Simulation summary

DFT (r2SCAN) predicts that YAl$_{3}$ in I4/mmm, No. 139 has a ΔE$_{f}$ of -0.29 eV/atom. In the lab, YAl3 (P63/mmc) shows a formation enthalpy of -185.6 kJ/mol (Calvet calorimetry).
r2SCAN+rVV10 gives RbPbBi in Imm2, No. 44 a ρ of 7.45 g cm⁻³, an E$_{hull}$ (compound itself excluded from the hull) of -41 meV atom⁻¹, an E$_{coh}$ of 2.54 eV/atom and a density of states at the Fermi energy of 0.19 per eV per atom.
DFT (r2SCAN) gives TcRuSi$_{2}$ in Fm-3m, No. 225 a net spin moment of 0.00 μ_B/atom.
DFT (r2SCAN) predicts that LiRhSe$_{2}$ in P-3m1, No. 164 has a mean atomic volume of 18.0 Å³/atom.
DFT (r2SCAN) gives BaTa$_{2}$S$_{4}$ in Pmc2$_{1}$, No. 26 a net spin moment of 0.00 μ_B/atom.
DFT (r2SCAN) gives ScMg$_{3}$Pt$_{4}$ in Im-3m, No. 229 a ρ of 11.58 g cm⁻³, an E$_{hull}$ (compound itself excluded from the hull) of 35 meV atom⁻¹, an E$_{coh}$ of 4.98 eV/atom and a density of states at the Fermi energy of 0.42 per eV per atom.
r2SCAN+rVV10, averaged at 300 K gives NaFeSe$_{2}$ in I-42d, No. 122 a mean hole effective mass m$_{h}$* of 1.20 m0.
DFT (LDA) predicts that RbBiTi2O6 in Pm has a high-frequency dielectric constant of 6.42, a lowest zone-center optical phonon frequency of -70 cm-1 and a maximum zone-center phonon frequency with LO-TO splitting of 854 cm-1.